La$_2$Be$_2$O$_5$ (lanthanum beryllate) (C2/c, No. 15) by r2SCAN meta-GGA → highest phonon frequency 909 cm-1, highest longitudinal phonon frequency at gamma 909 cm-1, mean phonon frequency 407 cm-1, Debye temperature of the mean phonon frequency 781 K, widest phonon gap 0 cm-1, zero point energy 75.8 meV/atom
niobium oxide (Nb$_4$O$_5$) (P4$_2$/nmc, No. 137) by r2SCAN meta-GGA (remark: may be too low, without LO-TO splitting) → highest phonon frequency 702 cm-1
cubic perovskite rubidium calcium hydride by r2SCAN meta-GGA → highest phonon frequency 1326 cm-1, highest longitudinal phonon frequency at gamma 1231 cm-1, mean phonon frequency 478 cm-1, Debye temperature of the mean phonon frequency 917 K, widest phonon gap 393 cm-1, zero point energy 88.9 meV/atom
strontium iron nitride (SrFeN$_3$) (Cmcm, No. 63) by r2SCAN meta-GGA (remark: has imaginary modes; may be too low, without LO-TO splitting) → highest phonon frequency 1584 cm-1
InPS$_4$ (I$\bar{4}$, No. 82) by r2SCAN meta-GGA → highest phonon frequency 581 cm-1, highest longitudinal phonon frequency at gamma 576 cm-1, mean phonon frequency 252 cm-1, Debye temperature of the mean phonon frequency 483 K, widest phonon gap 92 cm-1, zero point energy 46.9 meV/atom
Sr$_2$Mn(BO$_3$)$_2$ (C2/m, No. 12) by r2SCAN+U → highest phonon frequency 1370 cm-1, highest longitudinal phonon frequency at gamma 1370 cm-1, mean phonon frequency 455 cm-1, Debye temperature of the mean phonon frequency 872 K, widest phonon gap 241 cm-1, zero point energy 84.6 meV/atom
EuIrSi3 (I4mm) by r2SCAN meta-GGA → highest phonon frequency 437 cm-1, mean phonon frequency 214 cm-1, Debye temperature of the mean phonon frequency 410 K, widest phonon gap 45 cm-1, zero point energy 39.8 meV/atom, isochoric specific heat at 298 K 0.262 J/(g K)
Ni$_2$GaSeS$_2$ (P1, No. 1) by r2SCAN meta-GGA (remark: may be too low, without LO-TO splitting) → highest phonon frequency 369 cm-1
magnesium nickel iridium oxide (MgNi$_2$IrO$_6$) (R3, No. 146) by r2SCAN+U → highest phonon frequency 700 cm-1, mean phonon frequency 375 cm-1, Debye temperature of the mean phonon frequency 719 K, widest phonon gap 27 cm-1, zero point energy 69.7 meV/atom, isochoric specific heat at 298 K 0.436 J/(g K)
dysprosium nickel gallium sulfide (Dy$_3$NiGaS$_7$) (P6$_3$, No. 173) by r2SCAN meta-GGA → highest phonon frequency 402 cm-1, highest longitudinal phonon frequency at gamma 402 cm-1, mean phonon frequency 198 cm-1, Debye temperature of the mean phonon frequency 380 K, widest phonon gap 50 cm-1, zero point energy 36.8 meV/atom
sodium titanium fluoride (NaTiF$_4$) (Pbcn, No. 60) by r2SCAN+U → highest phonon frequency 683 cm-1, highest longitudinal phonon frequency at gamma 682 cm-1, mean phonon frequency 273 cm-1, Debye temperature of the mean phonon frequency 524 K, widest phonon gap 21 cm-1, zero point energy 50.8 meV/atom
beta-rhenium tetrachloride by r2SCAN+rVV10 → highest phonon frequency 393 cm-1, mean phonon frequency 195 cm-1, Debye temperature of the mean phonon frequency 375 K, widest phonon gap 44 cm-1, zero point energy 36.3 meV/atom, isochoric specific heat at 298 K 0.347 J/(g K)
BaCoOS (Cmcm, No. 63) by r2SCAN meta-GGA → highest phonon frequency 642 cm-1, highest longitudinal phonon frequency at gamma 642 cm-1, mean phonon frequency 209 cm-1, Debye temperature of the mean phonon frequency 401 K, widest phonon gap 112 cm-1, zero point energy 38.9 meV/atom
potassium manganese telluride (K$_2$Mn$_3$Te$_4$) (Ibam, No. 72) by r2SCAN+rVV10 → highest phonon frequency 227 cm-1, highest longitudinal phonon frequency at gamma 227 cm-1, mean phonon frequency 114 cm-1, Debye temperature of the mean phonon frequency 218 K, widest phonon gap 28 cm-1, zero point energy 21.1 meV/atom
thallium terbium selenide (TlTbSe$_2$) (R$\bar{3}$m, No. 166) by r2SCAN+rVV10 → highest phonon frequency 199 cm-1, highest longitudinal phonon frequency at gamma 199 cm-1, mean phonon frequency 102 cm-1, Debye temperature of the mean phonon frequency 195 K, widest phonon gap 6 cm-1, zero point energy 18.9 meV/atom
CsTe$_2$O$_6$ (R$\bar{3}$m, No. 166) by r2SCAN meta-GGA → highest phonon frequency 751 cm-1, highest longitudinal phonon frequency at gamma 736 cm-1, mean phonon frequency 325 cm-1, Debye temperature of the mean phonon frequency 623 K, widest phonon gap 9 cm-1, zero point energy 60.4 meV/atom
hexagonal lanthanum chloride (P6$_3$/m, No. 176) by r2SCAN+rVV10 → highest phonon frequency 258 cm-1, mean phonon frequency 159 cm-1, Debye temperature of the mean phonon frequency 306 K, widest phonon gap 8 cm-1, zero point energy 29.6 meV/atom, isochoric specific heat at 298 K 0.385 J/(g K); vs experiment: Debye temperature = 239 K (calorimetric, relaxation calorimetry)
ZrNbO$_4$F (P222$_1$, No. 17) by r2SCAN meta-GGA → highest phonon frequency 966 cm-1, highest longitudinal phonon frequency at gamma 930 cm-1, mean phonon frequency 354 cm-1, Debye temperature of the mean phonon frequency 678 K, widest phonon gap 24 cm-1, zero point energy 65.8 meV/atom
Bi$_4$Sb$_2$S$_9$ (C2/c, No. 15) by r2SCAN+rVV10 → highest phonon frequency 320 cm-1, highest longitudinal phonon frequency at gamma 315 cm-1
Ti-Pt-In-Bi compound Ti$_2$Pt$_2$InBi (I$\bar{4}$2d, No. 122) by r2SCAN meta-GGA → highest phonon frequency 256 cm-1, highest longitudinal phonon frequency at gamma 253 cm-1, mean phonon frequency 154 cm-1, Debye temperature of the mean phonon frequency 295 K, widest phonon gap 10 cm-1, zero point energy 28.6 meV/atom
magnesium nickel cobalt oxide (MgNiCo$_3$O$_8$) (R$\bar{3}$m, No. 166) by r2SCAN+U → highest phonon frequency 674 cm-1, highest longitudinal phonon frequency at gamma 672 cm-1, mean phonon frequency 414 cm-1, Debye temperature of the mean phonon frequency 794 K, widest phonon gap 0 cm-1, zero point energy 76.9 meV/atom
Ag$_3$NbSe$_2$S$_2$ (Cmm2, No. 35) by r2SCAN+rVV10 → highest phonon frequency 396 cm-1, highest longitudinal phonon frequency at gamma 396 cm-1, mean phonon frequency 165 cm-1, Debye temperature of the mean phonon frequency 316 K, widest phonon gap 88 cm-1, zero point energy 30.6 meV/atom
ZrP$_2$S$_6$ (Fdd2, No. 43) by r2SCAN+rVV10 → highest phonon frequency 619 cm-1
magnesium zinc fluoride (MgZn$_2$F$_6$) (P4$_2$/mnm, No. 136) by r2SCAN meta-GGA → highest phonon frequency 554 cm-1, highest longitudinal phonon frequency at gamma 554 cm-1, mean phonon frequency 279 cm-1, Debye temperature of the mean phonon frequency 536 K, widest phonon gap 0 cm-1, zero point energy 51.9 meV/atom
ZnBeSi$_2$N$_4$ (I$\bar{4}$, No. 82) by r2SCAN meta-GGA → highest phonon frequency 1045 cm-1, highest longitudinal phonon frequency at gamma 1045 cm-1, mean phonon frequency 558 cm-1, Debye temperature of the mean phonon frequency 1071 K, widest phonon gap 35 cm-1, zero point energy 103.9 meV/atom
Na2CoCl4 (Pnma) by r2SCAN+U → highest phonon frequency 339 cm-1, highest longitudinal phonon frequency at gamma 339 cm-1, mean phonon frequency 155 cm-1, Debye temperature of the mean phonon frequency 298 K, widest phonon gap 50 cm-1, zero point energy 28.9 meV/atom
brookite TiO2 (Pbca) by r2SCAN meta-GGA → highest phonon frequency 872 cm-1, highest longitudinal phonon frequency at gamma 872 cm-1, mean phonon frequency 391 cm-1, Debye temperature of the mean phonon frequency 750 K, widest phonon gap 0 cm-1, zero point energy 72.7 meV/atom; vs experiment: TiO2 (rutile, P42/mnm): Debye temperature = 780 K (low-temperature limit)
In$_3$O$_3$N (R$\bar{3}$m, No. 166) by r2SCAN meta-GGA → highest phonon frequency 708 cm-1, highest longitudinal phonon frequency at gamma 708 cm-1, mean phonon frequency 322 cm-1, Debye temperature of the mean phonon frequency 617 K, widest phonon gap 77 cm-1, zero point energy 59.8 meV/atom
Al2SiSe (I-42d) by r2SCAN meta-GGA → highest phonon frequency 496 cm-1, highest longitudinal phonon frequency at gamma 496 cm-1, mean phonon frequency 249 cm-1, Debye temperature of the mean phonon frequency 477 K, widest phonon gap 12 cm-1, zero point energy 46.2 meV/atom
In2BiSb (I-42d) by r2SCAN+rVV10 (remark: may be too low, without LO-TO splitting) → highest phonon frequency 175 cm-1
manganese titanium sulfide (MnTi$_2$S$_6$) (P$\bar{3}$m1, No. 164) by r2SCAN+rVV10 (remark: has imaginary modes; may be too low, without LO-TO splitting) → highest phonon frequency 406 cm-1
gadolinium molybdenum oxide (Gd$_6$MoO$_{12}$) (R$\bar{3}$, No. 148) by r2SCAN meta-GGA → highest phonon frequency 749 cm-1, mean phonon frequency 309 cm-1, Debye temperature of the mean phonon frequency 592 K, widest phonon gap 75 cm-1, zero point energy 57.4 meV/atom, isochoric specific heat at 298 K 0.312 J/(g K)